First-principles data

compound  space group  measured  method  cell volume per atom [Å^3/atom]
GeCl₂ (germanium(II) chloride)  Pnma, no. 62  -  r2SCAN meta-GGA  26.6
Ag₂Se (silver(I) selenide)  I4₁/amd, no. 141  Ag2Se (P212121): volume 19.80 Å³/atom (diffraction)  HSE06 hybrid DFT  23.1
Cs₂YInCl₆  Fm3̄m, no. 225  -  r²SCAN+rVV10  35.1
NaSbBr₃F  P1̄, no. 2  -  r2SCAN meta-GGA  28.1
Sn2SeS3  R-3m  -  r2SCAN meta-GGA  25.6
Ca3Y5P4  R-3m  -  r2SCAN meta-GGA  29.6
La₂Ni₂I  P6₃/mmc, no. 194  -  r2SCAN meta-GGA  26.2
MgAg₂Sb  Cmcm, no. 63  -  r2SCAN meta-GGA  20.6
Ca₂Cd₂N  P3̄m1, no. 164  -  DFT (PBE)  23.3
LiBiSnI₆  P312, no. 149  -  r²SCAN+rVV10  38.5
Cu₅Zn₂Ga  I4/mmm, no. 139  -  r2SCAN meta-GGA  12.3
LaPO₄ (lanthanum orthophosphate)  I4̄2m, no. 121  LaPO4 (P21/c): volume 12.66 Å³/atom (diffraction)  r2SCAN meta-GGA  13.7